DFT results

Q: What does DFT-r2SCAN give for Li2HF (Pmc2_1, no. 26)?
A: The net magnetic moment μ is 0.00 μB per atom.

Q: What does DFT-r2SCAN give for Lu3ScPb2Te2 (P4/mmm)?
A: The net magnetic moment μ is 0.00 μB per atom.

Task: estimate the r2SCAN+rVV10 result for MgCuSn3P5 (C2).
Answer: net magnetic moment μ 0.00 μB per atom

Q: What does r2SCAN+rVV10 give for Cs2KBiBr6 (P21/c)?
A: The net magnetic moment μ is 0.00 μB per atom.

Q: What does r2SCANh give for SnInF3 (P4mm, no. 99)?
A: The net magnetic moment μ is 0.00 μB per atom.

Q: What does r2SCAN+rVV10 give for AgBa2F7 (C2/m, no. 12)?
A: The net magnetic moment μ is 0.00 μB per atom.

Task: estimate the DFT-r2SCAN result for TiCaO3 (R3c, no. 161).
Answer: net magnetic moment μ 0.00 μB per atom

Task: estimate the DFT-r2SCAN result for Cs2Cu2SnS4 (C2).
Answer: net magnetic moment μ 0.00 μB per atom

Q: What does r2SCAN+rVV10 give for Bi2LaTe (Cmcm, no. 63)?
A: The net magnetic moment μ is 0.00 μB per atom.

Task: estimate the DFT-r2SCAN result for IrNiLuB (P3_212, no. 153).
Answer: net magnetic moment μ 0.00 μB per atom

Q: What does r2SCAN+rVV10 give for Li3TiS3Br (Pmm2)?
A: The net magnetic moment μ is 0.00 μB per atom.

Q: What does DFT-PBEsol give for Pt2CaSr (Amm2, no. 38)?
A: The net magnetic moment μ is 0.00 μB per atom.

Q: What does DFT-r2SCAN give for Hg2CaP2 (P-3m1, no. 164)?
A: The net magnetic moment μ is 0.00 μB per atom.

Task: estimate the DFT-r2SCAN result for KH3F4 (R-3c, no. 167).
Answer: net magnetic moment μ 0.00 μB per atom

Q: What does DFT-PBEsol give for Be2Pt3Sr (P6/mmm, no. 191)?
A: The net magnetic moment μ is 0.00 μB per atom.

Q: What does r2SCAN+rVV10 give for rock-salt TlCl?
A: The net magnetic moment μ is 0.00 μB per atom.

Task: estimate the DFT-PBEsol result for Na3SBr (R3c, no. 161).
Answer: net magnetic moment μ 0.00 μB per atom

Task: estimate the r2SCAN+rVV10 result for Na2LiAlH6 (Fm-3m).
Answer: net magnetic moment μ 0.00 μB per atom

Task: estimate the DFT-r2SCAN result for Pt5SiH2 (P4/mmm, no. 123).
Answer: net magnetic moment μ 0.00 μB per atom

In the lab, FeNaO2 (R-3m) shows a saturation moment per atom of 1.25 μB (in a saturating field, pulsed-field magnetization to 25 T).
Task: estimate the r2SCAN+U result for FeNaO2 (Fd-3m, no. 227).
Answer: net magnetic moment μ 0.00 μB per atom

Task: estimate the optB86b-vdW result for NaCdP (Pnma).
Answer: net magnetic moment μ 0.00 μB per atom

Q: What does r2SCAN+D4 give for AuBiSeBr2 (Cmcm, no. 63)?
A: The net magnetic moment μ is 0.00 μB per atom.

Task: estimate the r2SCAN+rVV10 result for CrSeI (Pmmn) (remark: the magnetic order is undecided).
Answer: net magnetic moment μ 1.00 μB per atom

Task: estimate the DFT-r2SCAN result for TaBiSr2O6 (P2_1, no. 4).
Answer: net magnetic moment μ 0.00 μB per atom